Computed values

formula & space group & method & result & expt. \\
\hline
Mg6Sn2Si & Immm & r2SCAN shifted to the HSE06 gap & refractive index n (λ → ∞) 3.83; ion-clamped dielectric constant 14.7; refractive index at 589 nm 5.52; long-wavelength birefringence 0.021; Δn(589 nm) 0.071; E_onset (direct absorption, α = 1/μm) 1.79 eV & - \\
RbAg2PSe3S & Cm & r2SCAN+rVV10 shifted to the HSE06 gap & refractive index n (λ → ∞) 2.48; ion-clamped dielectric constant 6.17; refractive index at 589 nm 2.70; long-wavelength birefringence 0.180; Δn(589 nm) 0.230; E_onset (direct absorption, α = 1/μm) 2.65 eV & - \\
Cs3Re3S4I4 & No. 225 & r2SCAN shifted to the HSE06 gap+SOC & refractive index n (λ → ∞) 2.26; ion-clamped dielectric constant 5.09; refractive index at 589 nm 2.40; Abbe number 10; E_onset (direct absorption, α = 1/μm) 3.07 eV; theoretical onset energy in excess of the band gap Eg 0.10 eV & - \\
TlZnSbF6 & No. 143 & r2SCAN shifted to the HSE06 gap & refractive index n (λ → ∞) 1.68; ion-clamped dielectric constant 2.81; refractive index at 589 nm 1.71; long-wavelength birefringence 0.049; Δn(589 nm) 0.054; Abbe number 33 & - \\
C3H5N5O3Zn & No. 9 & r2SCAN+rVV10 shifted to the HSE06 gap & refractive index n (λ → ∞) 1.69; ion-clamped dielectric constant 2.86; refractive index at 589 nm 1.71; long-wavelength birefringence 0.238; Δn(589 nm) 0.254; Abbe number 44 & - \\
C2H3ClOS & No. 62 & r2SCAN+rVV10 shifted to the HSE06 gap & refractive index n (λ → ∞) 1.75; ion-clamped dielectric constant 3.06; refractive index at 589 nm 1.78; long-wavelength birefringence 0.293; Δn(589 nm) 0.329; Abbe number 31 & - \\
Rb2GeSi3O9 & No. 176 & r2SCAN shifted to the HSE06 gap & refractive index n (λ → ∞) 1.63; ion-clamped dielectric constant 2.65; refractive index at 589 nm 1.64; long-wavelength birefringence 0.014; Δn(589 nm) 0.014; Abbe number 79 & - \\
Ag2TiF6 & No. 162 & r2SCAN shifted to the HSE06 gap & refractive index n (λ → ∞) 1.70; ion-clamped dielectric constant 2.88; refractive index at 589 nm 1.73; long-wavelength birefringence 0.007; Δn(589 nm) 0.005; Abbe number 28 & - \\
Rb2HgZrCl6 & No. 148 & r2SCAN+rVV10 shifted to the HSE06 gap & refractive index n (λ → ∞) 1.83; ion-clamped dielectric constant 3.35; refractive index at 589 nm 1.90; long-wavelength birefringence 0.011; Δn(589 nm) 0.015; Abbe number 13 & - \\
CaSn4Te5 & No. 71 & r2SCAN shifted to the HSE06 gap+SOC & refractive index n (λ → ∞) 5.47; ion-clamped dielectric constant 29.9; refractive index at 589 nm 3.46; long-wavelength birefringence 0.882; Δn(589 nm) 0.662; E_onset (direct absorption, α = 1/μm) 0.65 eV & - \\
LiAgUTe3 & Cmcm & r2SCAN+rVV10 shifted to the HSE06 gap & refractive index n (λ → ∞) 3.00; ion-clamped dielectric constant 8.97; refractive index at 589 nm 3.44; long-wavelength birefringence 0.237; Δn(589 nm) 0.607; E_onset (direct absorption, α = 1/μm) 1.61 eV & - \\
In2TiF8 & No. 12 & r2SCAN+U+rVV10 shifted to the HSE06 gap & refractive index n (λ → ∞) 1.72; ion-clamped dielectric constant 2.96; refractive index at 589 nm 1.78; long-wavelength birefringence 0.159; Δn(589 nm) 0.211; Abbe number 14 & - \\
Sr3HgBr8 & No. 166 & r2SCAN+rVV10 shifted to the HSE06 gap & refractive index n (λ → ∞) 1.85; ion-clamped dielectric constant 3.43; refractive index at 589 nm 1.91; long-wavelength birefringence 0.036; Δn(589 nm) 0.033; Abbe number 18 & - \\
C8H8N8O7 & P-1 & r2SCAN+rVV10 shifted to the HSE06 gap & refractive index n (λ → ∞) 1.88; ion-clamped dielectric constant 3.55; refractive index at 589 nm 2.02; long-wavelength birefringence 0.542; Δn(589 nm) 0.696; Abbe number 6.4 & - \\
Ga2SeS & P-3m1 & r2SCAN+rVV10 shifted to the HSE06 gap & refractive index n (λ → ∞) 2.58; ion-clamped dielectric constant 6.65; refractive index at 589 nm 2.76; long-wavelength birefringence 0.050; Δn(589 nm) 0.016; E_onset (direct absorption, α = 1/μm) 2.46 eV & Ga2SeS (alloy, P63/mmc): electronic permittivity = 6.21 (single-oscillator fit of optical refractive index) \\
Gd2SeCl4 & C2/c & r2SCAN shifted to the HSE06 gap & refractive index n (λ → ∞) 2.03; ion-clamped dielectric constant 4.12; refractive index at 589 nm 2.08; long-wavelength birefringence 0.073; Δn(589 nm) 0.085; Abbe number 27 & - \\
TlLu(SeO4)2 & P-3m1 & r2SCAN shifted to the HSE06 gap & refractive index n (λ → ∞) 1.71; ion-clamped dielectric constant 2.91; refractive index at 589 nm 1.73; long-wavelength birefringence 0.025; Δn(589 nm) 0.025; Abbe number 45 & - \\
C6H3Br3N2 & Pca21 & r2SCAN+rVV10 shifted to the HSE06 gap & refractive index n (λ → ∞) 1.81; ion-clamped dielectric constant 3.29; refractive index at 589 nm 1.85; long-wavelength birefringence 0.159; Δn(589 nm) 0.171; Abbe number 32 & - \\
C12H14Cl2I4N2Pb & P21/c & r2SCAN shifted to the HSE06 gap+SOC & refractive index n (λ → ∞) 2.03; ion-clamped dielectric constant 4.10; refractive index at 589 nm 2.23; long-wavelength birefringence 0.183; Δn(589 nm) 0.158; E_onset (direct absorption, α = 1/μm) 2.13 eV & - \\
LiLa(CO3)2 & No. 15 & r2SCAN shifted to the HSE06 gap & refractive index n (λ → ∞) 1.69; ion-clamped dielectric constant 2.85; refractive index at 589 nm 1.70; long-wavelength birefringence 0.145; Δn(589 nm) 0.150; Abbe number 65 & - \\
BrF & No. 19 & r2SCAN+rVV10 shifted to the HSE06 gap & refractive index n (λ → ∞) 1.95; ion-clamped dielectric constant 3.78; refractive index at 589 nm 2.03; long-wavelength birefringence 0.478; Δn(589 nm) 0.554; Abbe number 14 & - \\
Na3VS4 & P-421c & r2SCAN shifted to the HSE06 gap & refractive index n (λ → ∞) 2.30; ion-clamped dielectric constant 5.30; refractive index at 589 nm 2.61; long-wavelength birefringence 0.018; Δn(589 nm) 0.055; E_onset (direct absorption, α = 1/μm) 2.55 eV & - \\
CsRbHgF6 & No. 156 & r2SCAN shifted to the HSE06 gap & refractive index n (λ → ∞) 1.78; ion-clamped dielectric constant 3.17; refractive index at 589 nm 1.90; long-wavelength birefringence 0.085; Δn(589 nm) 0.136; E_onset (direct absorption, α = 1/μm) 2.59 eV & - \\
C6H13N15O5 & No. 2 & r2SCAN+rVV10 shifted to the HSE06 gap & refractive index n (λ → ∞) 1.77; ion-clamped dielectric constant 3.13; refractive index at 589 nm 1.82; long-wavelength birefringence 0.411; Δn(589 nm) 0.477; Abbe number 20 & - \\